Q: What does DFT-PBEsol give for NbHf5C6 (P-3m1, trigonal)?
A: The elastic stiffness coefficient c33 is 498.4 GPa, the elastic stiffness coefficient c44 is 211.1 GPa, the νH is 0.197, the polycrystalline longitudinal sound velocity is 6.559 km s⁻¹, the S-wave velocity of the polycrystalline material is 4.030 km s⁻¹ and the θD from the mean sound velocity is 578.3 K.

Q: What does MACE-MPA-0 (machine-learned potential) give for YAlAs2 (P3m1, trigonal) (remark: without LO-TO splitting)?
A: The ω_max(Γ) is 317 cm^-1.

Q: What does PET-OMat-S (machine-learned potential) give for Zr3Ru6Sn2Ge (Immm)?
A: The atomic volume is 16.5 A^3/atom.

Q: What does PET-OMAD-S (machine-learned potential) give for Na2YGaS4 (I-4, tetragonal) (remark: doubtful: it relaxed to a cell whose proportions differ from the given one's by over 8%; without LO-TO splitting)?
A: The ω_max(Γ) is 339 cm^-1.

Task: estimate the EV93 result for YAgS2 (C2, monoclinic).
Answer: reciprocal of the direction-averaged inverse hole effective mass 0.683 m₀

Q: What does HISS give for GeSi5C2 (Pmm2, orthorhombic) (+2.4% axial strain in the [100] direction) (remark: without LO-TO splitting)?
A: The ω_max(Γ) is 713 cm^-1.

Q: What does DFT-r2SCAN give for InGa2Al2As5 (I-4m2, tetragonal) (+3% axial strain in the [110] direction)?
A: The minimum optical phonon frequency ω_min at the Γ point (imaginary modes negative) is 53.74 cm^-1.

Task: estimate the rVV10 result for CdCrSn (P4/nmm, tetragonal).
Answer: atomic volume 21.5 A^3/atom

Task: estimate the DFT-r2SCAN result for W2RuNi (Pmm2, orthorhombic) (+2% axial strain in the [001] direction).
Answer: average band velocity magnitude at EF 3.516 10⁵ m/s, strain energy per atom 5.277 meV atom⁻¹ and axial stress under uniaxial loading (tensile positive) 6.226 GPa

Q: What does PET-MAD-S 1.6 (machine-learned potential) give for Sr2La4Pd3Pt3 (I4/mmm, tetragonal)?
A: The G_Hill is 17.08 GPa, the Young's modulus (Voigt–Reuss–Hill average) is 46.92 GPa, the elastic stiffness coefficient c11 is 82.95 GPa, the elastic stiffness coefficient c12 is 54.17 GPa, the elastic stiffness coefficient c13 is 43.99 GPa and the elastic stiffness coefficient c33 is 106.6 GPa.

Q: What does DFT-r2SCAN give for Cu2CdGeS2Se2 (Fmm2) (-1.2% biaxial strain in the (001) plane) (remark: without LO-TO splitting)?
A: The ω_max(Γ) is 344 cm^-1.

Q: What does SevenNet-0 (machine-learned potential) give for RbCdYF6 (P312, trigonal)?
A: The minimum optical phonon frequency ω_min at the Γ point (imaginary modes negative) is 67.29 cm^-1.

Task: estimate the DFT-HSE06 result for Ag2Ga2TeS3 (C2).
Answer: calculated VBM–CBM gap 1.89 eV

Task: estimate the DFT-PBEsol result for NaRhTe2 (R-3m) (remark: without LO-TO splitting).
Answer: ω_max(Γ) 207 cm^-1

Task: estimate the DFT-HSE06 result for Ti5ZnAl4 (P4/mmm, tetragonal).
Answer: average DOS within approximately ±0.2 eV of the Fermi level 0.621 states/eV per atom

Q: What does DFT (LDA) give for TaHfS3Se (P3m1, trigonal) (keeping the VHfS3Se lattice)?
A: The average DOS within approximately ±0.2 eV of the Fermi level is 0.410 states/eV per atom.

Q: What does PET-MAD-S 1.6 (machine-learned potential) give for YTiN2 (R-3m, rhombohedral)?
A: The atomic volume is 11.8 A^3/atom.

Q: What does rVV10 give for Fe2Mn3Ni (C2/m, monoclinic) (remark: not the ground state; doubtful)?
A: The average DOS within approximately ±0.2 eV of the Fermi level is 1.167 states/eV per atom, the spin polarization near EF is 32.43 % and the maximum atom-resolved spin moment is 1.197 μ_B.

Task: estimate the QSGW result for LiSc2TaO6 (R3).
Answer: calculated VBM–CBM gap 7.69 eV

Task: estimate the DFT-r2SCAN result for Ca2MgNi2 (Immm, orthorhombic).
Answer: heat of formation -0.09 eV per atom

Q: What does OFR2 give for IrO2 (P42/mnm, tetragonal)?
A: The atomic volume is 10.7 A^3/atom.
As measured, it has a volume of 10.68 Å³/atom (diffraction).

Task: estimate the SevenNet-0 (machine-learned potential) result for Sr4SbBiO (I4mm, tetragonal).
Answer: heat of formation -1.54 eV per atom

Q: What does GFN1-xTB (tight binding) give for RuO2 (P42/mnm) (+1.5% uniaxial strain along [100], other dimensions held)?
A: The strain energy per atom is 1.846 meV atom⁻¹ and the axial stress under uniaxial loading (tensile positive) is 3.394 GPa.

Task: estimate the DFT-PBEsol result for La4Zn4As3P (Imm2, orthorhombic).
Answer: calculated VBM–CBM gap 0.00 eV

Q: What does EAM (force field) give for ZrTiPd (P4/nmm, tetragonal) (remark: doubtful: it relaxed to a cell whose proportions differ from the given one's by over 8%)?
A: The atomic volume is 19.0 A^3/atom.

Q: What does r2SCAN+rVV10 give for Rh2ZnSi2 (P4/mbm, tetragonal)?
A: The atomic volume is 13.4 A^3/atom.

Q: What does DFT-r2SCAN give for cubic CdS (F-43m, cubic) (under biaxial strain of +0.5% in the (110) plane)?
A: The strain energy per atom is 0.258 meV atom⁻¹ and the mean in-plane stress σ∥ (positive = tensile) is 0.448 GPa.

Q: What does LAK give for MgScTa (I4mm, tetragonal) (keeping the MgScZr lattice)?
A: The average DOS within approximately ±0.2 eV of the Fermi level is 0.795 states/eV per atom and the average band velocity magnitude at EF is 3.413 10⁵ m/s.

Q: What does PET-OMAD-S (machine-learned potential) give for Hf2Pt2GaSb (I-42d)?
A: The G_Hill is 64.97 GPa, the Young's modulus (Voigt–Reuss–Hill average) is 169.9 GPa, the elastic stiffness coefficient c11 is 218.2 GPa, the elastic stiffness coefficient c12 is 114.3 GPa, the elastic stiffness coefficient c13 is 112.1 GPa and the elastic stiffness coefficient c33 is 214.1 GPa.

Q: What does DFT-HSE06 give for Cu4AlGaS6 (Cm, monoclinic) (under biaxial strain of +1.2% in the (001) plane)?
A: The average DOS within approximately ±0.4 eV of the Fermi level is 0.389 states/eV per atom, the strain energy per atom is 2.254 meV atom⁻¹ and the mean in-plane stress σ∥ (positive = tensile) is 1.581 GPa.

Task: estimate the v2-sregTM result for hexagonal Mn3Sn (P63/mmc).
Answer: magnetization M 2.57 μ_B/atom

Task: estimate the DFT (LDA) result for RhNiSi4 (R-3m, rhombohedral).
Answer: heat of formation -0.52 eV per atom